Calculated properties

[DFT-PBE] B2 RuAl (Pm-3m), -1.5% biaxial strain in the (001) plane: volume = 13.4 Å³/atom [lab value: unstrained RuAl (Pm-3m): volume 13.39 Å³/atom (diffraction)]
[DFT-PBE] InGaP2 (#160), -1% biaxial strain parallel to (0001): volume = 23.3 Å³/atom
[DFT (LDA)] AsGa2AlN4 (#115), under 9 GPa: volume = 11.2 Å³/atom
[PET-OMat-S+D3(BJ) (machine-learned potential)] HfZrO4 (Pmmn): volume = 11.2 Å³/atom
[PET-OMat-S+D3(BJ) (machine-learned potential)] InGa3Al2N6 (#8), -2% biaxial strain parallel to (001): volume = 11.5 Å³/atom
[DFT-PBEsol] gamma-MgH2 (Pbcn): volume = 9.8 Å³/atom [lab value: MgH2 (P42/mnm): volume 10.27 Å³/atom (diffraction)]
[PET-OMat-S (machine-learned potential)] HfTi2VO8 (#3), -2% uniaxial strain parallel to [010]: volume = 12.3 Å³/atom
[PBE+D3(BJ)] NbReS2Te2 (#187), under 3 GPa: volume = 19.9 Å³/atom
[DFT (LDA)] cubic diamond (carbon), under 12 GPa: volume = 5.4 Å³/atom [lab value: C (Fd-3m) at ambient pressure: volume 5.67 Å³/atom (323 K, diffraction)]
[DFT-PBEsol] Ga3Al2As4Sb (R3m), -1.6% biaxial strain in the (0001) plane: volume = 23.5 Å³/atom
[SevenNet-l3i5 (machine-learned potential)] Mn2FePd (P4/mmm): volume = 13.8 Å³/atom
[PET-MAD-S 1.6 (machine-learned potential)] RuSn2 (#140), under 15 GPa: volume = 17.6 Å³/atom [lab value: RuSn2 (I4/mcm) at ambient pressure: volume 19.37 Å³/atom (diffraction)]
[DFT-PBE] RuCoAl2 (#123): volume = 12.7 Å³/atom
[WC] rutile germanium(IV) oxide: volume = 9.5 Å³/atom [lab value: volume 9.26 Å³/atom (diffraction)]
[DFT-PBE] Fe (I4/mmm): volume = 10.8 Å³/atom [lab value: Fe (Im-3m): volume 11.78 Å³/atom (298 K, diffraction)]
[revPBE] Ni3AuCu2Sn2 (#6), +2.4% biaxial strain parallel to (001): volume = 15.3 Å³/atom
[PBE+U] Na2FeO2F (#164): volume = 11.4 Å³/atom
[DFT-PBE] BiSc2AlO6 (#146): volume = 12.2 Å³/atom
[DFT-PBEsol] CuPt-ordered GaAlAs2 (R3m): volume = 22.8 Å³/atom
[PBE+U] La3VO6 (#36): volume = 16.3 Å³/atom
[MACE-MPA-0+D3(BJ) (machine-learned potential)] Ba2SrTi3O9 (#156), -1% uniaxial strain parallel to [1-100]: volume = 12.7 Å³/atom
[DFT-PBEsol] MoGeSi (#62), +2.4% biaxial strain parallel to (001): volume = 15.3 Å³/atom
[DFT-PBEsol] Ge7Si3 (#160), -3% uniaxial strain parallel to [11-20]: volume = 21.5 Å³/atom
[DFT-PBE] beta-trisilicon tetranitride, initial structure: P63: volume = 10.7 Å³/atom [lab value: volume 10.39 Å³/atom (200 K, diffraction)]